First-principles data

We ran PBE0@PBE on Ge2N2O (Cmc21) (-2% uniaxial strain along [010]) and found that its theoretical direct band gap is 5.204 eV.

We ran HSE06 on Sr2Bi2O2Se3 (C2/m) (at 2 GPa) and found that its theoretical direct band gap is 1.758 eV.

We ran GW (G₀W₀@r2SCAN) on ordered Cs0.4Na0.2Li0.4Br (#1) (uniaxial strain ε = -1.5% along [100]) and found that its theoretical direct band gap is 6.819 eV.

We ran EV93 on RbCdCl2Br (P4/mmm) (-1% uniaxial strain along [001]) and found that its theoretical direct band gap is 2.588 eV.

We ran HSE06 on chalcopyrite InAgS2 (#122) (+0.75% equibiaxial strain in (001)) and found that its theoretical direct band gap is 1.545 eV. Measurements on unstrained InAgS2 (chalcopyrite, I-42d) find a band gap of 1.9 eV (direct, at unspecified low temperature, electroreflectance).

We ran DD-RSH-CAM on ZnBa2F6 (#139) ((110) in-plane biaxial strain of -3%, no out-of-plane cell relaxation) and found that its theoretical direct band gap is 11.39 eV.

When Ga2S3 (#8) (ε = +1.6% along [001], all other strain components zero) is calculated with LMBJ, the theoretical direct band gap is 2.608 eV. Measurements on unstrained Ga2S3 (Cc) find a band gap of 3.4 eV.

We ran DD-r2SCANH on R-Nb2O5 (-1.5% equibiaxial strain in (100)) and found that its theoretical direct band gap is 5.137 eV. Experimentally, unstrained Nb2O5 (orthorhombic T-phase, Pbam) has a band gap of 3.42 eV (powder, UV-vis spectroscopy).

When C12H12N2Te2 (P-1) (+1.2% uniaxial strain along [001]) is calculated with LDA, the theoretical direct band gap is 1.209 eV.

We ran r2SCAN on Ba2InSnAs (P21/m) (remark: doubtful: the gap is so narrow that the bands may be crossed or inverted) and found that its theoretical direct band gap is 0.208 eV.

We ran M06-SX on tetragonal PtS and found that its theoretical direct band gap is 2.337 eV. In the lab, PtS (P42/mmc) shows an optical gap of 0.8 eV (300 K, direct).

We ran HSE06 on cubic TaPb2ScO6 (#225) (at p = 6 GPa) and found that its theoretical direct band gap is 3.664 eV and its hole eff. mass (directional harmonic avg.) is 0.444 m_e.

When C6N4 (#14) (+0.8% equibiaxial strain in (010)) is calculated with rev-vdW-DF2, the theoretical direct band gap is 2.060 eV.

When GeIBr2 (#12) is calculated with HSE06+D3, the theoretical direct band gap is 3.448 eV and the hole eff. mass (directional harmonic avg.) is 2.029 m_e.

When CuAg2FrTe2 (#12) (in the FrAg2CuSe2 lattice) is calculated with r2SCAN, the theoretical direct band gap is 1.872 eV.

When wurtzite ZnS (P63mc) (+3.6% shear strain between [1-100] and [11-20]) is calculated with PBEsol+D3(BJ), the theoretical direct band gap is 1.896 eV. When unstrained ZnS (2H, P63mc) is measured, the band gap is 3.91 eV (2 K, gap at Gamma).

We ran HSE06+D3 on C2As2F12N2Te4 (#14) (at p = 0.5 GPa) and found that its theoretical direct band gap is 2.183 eV.

We ran LDA on ScOBr (C2/m) and found that its theoretical direct band gap is 3.238 eV.

When SnCdO2 (#74) is calculated with HSEsol, the theoretical direct band gap is 1.424 eV.

When C6H9BrN2Se2 (#15) (in the C6H9BrN2S2 lattice) is calculated with PBEsol+D3(BJ), the theoretical direct band gap is 2.258 eV.

When W3MoO12 (I4mm) (-2.4% uniaxial strain along [100]) is calculated with r2SCAN, the theoretical direct band gap is 0.687 eV.

We ran r2SCAN on SnK2F6 (#225) (in the Tl2SnF6 lattice) and found that its theoretical direct band gap is 6.407 eV.

When PbSiN2 (#122) is calculated with HSE12, the theoretical direct band gap is 1.795 eV.

We ran evGW0@PBEsol on Cs2InBiI6 (Fm-3m) (+3% biaxial strain in the (111) plane, other dimensions held) and found that its theoretical direct band gap is 1.363 eV.